DFT results

| Compound | Space group | Case | Functional | Remark | Result | experiment |
|---|---|---|---|---|---|---|
| RhGaS | Pmn21 | - | PET-OMat-S (machine-learned potential) | - | V/N 16.6 Å³/atom | - |
| ZrPtAl | P63/mmc | - | r2SCAN meta-GGA | - | V/N 17.2 Å³/atom | - |
| Li₂NaRbS₂ | #99 | - | PET-OMat-S (machine-learned potential) | - | incompressibility 23 GPa | - |
| Al₄Pd₅Mg | #123 | - | HSE06 hybrid DFT | - | DOS within ~0.2 eV of E_F 0.296 states/eV per atom | - |
| ZnCu₂GeS₃Te | #8 | +4.5% [001]/[010] shear strain | r2SCAN meta-GGA | without LO-TO splitting | top zone-centre optical mode 352 cm⁻¹ | - |
| VGe₂ | #70 | - | r2SCAN meta-GGA | without LO-TO splitting | top zone-centre optical mode 300 cm⁻¹ | - |
| BiCoS | #31 | - | DFT-LDA | - | min. optical phonon freq. at Γ (imag. as negative) 89.54 cm⁻¹ | - |
| Rb₃CsSb₂F₁₀ | #38 | - | r2SCAN meta-GGA | - | highest Gamma-point phonon wavenumber of the calculated cell 545.9 cm⁻¹; alloy formation enthalpy from the Cmcm parent compounds Rb₂SbF₅ and Cs₂SbF₅ 6.254 meV per atom | - |
| MoZnN₂ | #194 | biaxial ε_∥ = -1.5%, (101̄0) plane | AM05 | - | strain energy 7.789 meV per atom; ⟨σ_∥⟩ (tension positive) -8.559 GPa | - |
| LaGe₂ | #166 | - | DFT (PBEsol) | - | DOS within ~0.2 eV of E_F 0.596 states/eV per atom; mean Fermi speed 4.509 10⁵ m/s; ħω_p (directional average) 3.868 eV; basal-plane Drude plasma energy ħω_p 4.233 eV; ħω_p,c 3.009 eV; (ρλ)_avg over directions 16.18 10⁻¹⁶ Ω m² | - |
| PuCs₂Cl₆ | #164 | - | DFT (PBEsol) | - | V/N 31.5 Å³/atom | volume 32.26 Å³/atom (diffraction) |
| B₂AsN | #115 | - | DFT-LDA | without LO-TO splitting | top zone-centre optical mode 849 cm⁻¹ | - |